{"formula": "zinc tetraphosphide (ZnP4)", "sg": "P21/c, no. 14", "xc": "r²SCAN+rVV10", "volume [Å³ per atom]": 18.1}
{"formula": "CoSi2Th", "sg": "Cmcm, no. 63", "xc": "r²SCAN", "net magnetic moment [μB per atom]": 0.00}
{"formula": "BaCu2As2", "sg": "P-3m1", "xc": "GGA-PBEsol", "net magnetic moment [μB per atom]": 0.00}
{"formula": "FMoNaO3", "sg": "C2/m, no. 12", "xc": "HSE", "calculated band gap [eV]": 4.88}
{"formula": "Cl6LaNaPb", "sg": "P3, no. 143", "xc": "r²SCAN+rVV10", "density [g/cm³]": 4.42, "energy above competing phases [meV/atom]": -7, "cohesive energy [eV/atom]": 4.06}
{"formula": "AgCsHg3O4", "sg": "P4bm, no. 100", "case": "temperature: 300", "xc": "Boltzmann equation in PET-MAD, on a structure that the potential relaxed and DFT didn't", "share of the lattice thermal conductivity that is tunnelling between modes at 300 K by the Boltzmann equation in a learned potential [%]": 33, "share of the heat-carrying phonons' scattering that is by four-phonon collisions at 300 K by the Boltzmann equation in a learned potential [%]": 22, "free path beyond which half of the heat is carried at 300 K by the Boltzmann equation in a learned potential [nm]": 3.3}
{"formula": "S6Ta2Ti", "sg": "P-31m, no. 162", "xc": "r²SCAN+rVV10", "net magnetic moment [μB per atom]": 0.00}
{"formula": "PPd3Sr", "sg": "P4mm, no. 99", "xc": "r²SCAN", "volume [Å³ per atom]": 18.9}
{"formula": "Cl6CsHfK", "sg": "F-43m, no. 216", "xc": "r²SCAN", "formation energy [eV per atom]": -2.29}
{"formula": "Hg5O3", "sg": "C2", "case": "temperature: 600, doping: 20", "xc": "a constant relaxation time in r²SCAN with spin-orbit coupling", "Seebeck coefficient with 10²⁰ electrons per cm³ at 600 K from the bands alone [μV/K]": -141, "Seebeck coefficient with 10²⁰ holes per cm³ at 600 K from the bands alone [μV/K]": 339}
{"formula": "CaPo2SbY2", "sg": "P-3m1, no. 164", "xc": "r²SCAN+rVV10", "formation energy [eV per atom]": -1.45}
{"formula": "LuS2Sc", "sg": "P-3m1, no. 164", "xc": "r²SCAN", "formation energy [eV per atom]": -2.02}
{"formula": "BiBr6InRb2", "sg": "I4/m, no. 87", "xc": "r²SCAN+rVV10", "formation energy [eV per atom]": -1.28}
{"formula": "LaCoBeP2", "sg": "I-4m2", "xc": "phonons alone in r²SCAN, at 300 K", "mean free path of electrons at 300 K in r2SCAN [nm]": 3.5}
{"formula": "Li2ZnMo2N4", "sg": "P-3m1", "xc": "r²SCAN", "volume [Å³ per atom]": 9.3}
{"formula": "F3SnTl", "sg": "P4/nmm, no. 129", "xc": "r²SCAN+rVV10", "net magnetic moment [μB per atom]": 0.00}
{"formula": "vacancy-ordered double perovskite cesium hexachloroplatinate", "xc": "r²SCAN+rVV10", "volume [Å³ per atom]": 28.9, "measured": "volume 29.41 Å³/atom (diffraction)"}
{"formula": "La2SiCl2", "sg": "R-3m", "xc": "r²SCAN+D4", "formation energy [eV per atom]": -1.90}
{"formula": "NaPt2Se3", "sg": "R-3m", "xc": "r²SCAN+rVV10", "net magnetic moment [μB per atom]": 0.00}
{"formula": "SnTeTh", "sg": "P4/nmm, no. 129", "xc": "r²SCAN", "density [g/cm³]": 8.84, "energy above competing phases [meV/atom]": -124, "cohesive energy [eV/atom]": 4.96, "states at Fermi level [per eV per atom]": 0.21}
{"formula": "AtBiO", "sg": "P4/nmm, no. 129", "xc": "r²SCAN+rVV10", "mean electron effective mass [electron masses]": 0.22}
{"formula": "BaHgS2", "sg": "Cmc21", "xc": "r²SCAN with independent particles and vdW-DF-cx's gap, at long wavelengths", "long-wave birefringence by independent particles": 0.078, "long-wave refractive index by independent particles": 2.75}
{"formula": "RbS2Sc", "sg": "R-3m, no. 166", "xc": "r²SCAN with independent particles and HSE06's gap", "electronic permittivity by independent particles": 5.01, "Abbe number": 12.8, "spread of the onset of absorption between polarisations [eV]": 0.05, "limiting solar efficiency of a film 500 nm thick [%]": 0.4, "absorption coefficient at 589 nm [per μm]": 0.00}
{"formula": "double perovskite MgO6Pb2Te", "sg": "R-3, no. 148", "xc": "HSE", "net magnetic moment [μB per atom]": 0.00}
{"formula": "ClF5H4", "sg": "P1, no. 1", "xc": "HSE", "calculated band gap [eV]": 4.47}
{"formula": "LiMgPS4", "sg": "I-4, no. 82", "xc": "GGA-PBEsol", "volume [Å³ per atom]": 22.3}
{"formula": "Hg8Sr3Te2Tl3", "sg": "R-3m, no. 166", "xc": "r²SCAN+rVV10, from the Fermi surface", "mean plasma frequency [eV]": 3.67}
{"formula": "Cs2Tc3Ge3", "sg": "P-6m2", "xc": "r²SCAN+rVV10", "formation energy [eV per atom]": -0.09}
{"formula": "LiCdInO3", "sg": "C2/m", "xc": "r²SCAN", "formation energy [eV per atom]": -1.69}
{"formula": "AlB4V", "sg": "P6/mmm, no. 191", "xc": "r²SCAN", "density [g/cm³]": 4.11, "energy above competing phases [meV/atom]": 39, "cohesive energy [eV/atom]": 5.88, "states at Fermi level [per eV per atom]": 0.16}
{"formula": "KNSn", "sg": "P63mc, no. 186", "xc": "r²SCAN+rVV10", "net magnetic moment [μB per atom]": 0.00}
{"formula": "CsCuO2", "sg": "Immm, no. 71", "xc": "HSE", "calculated least direct gap [eV]": 3.21}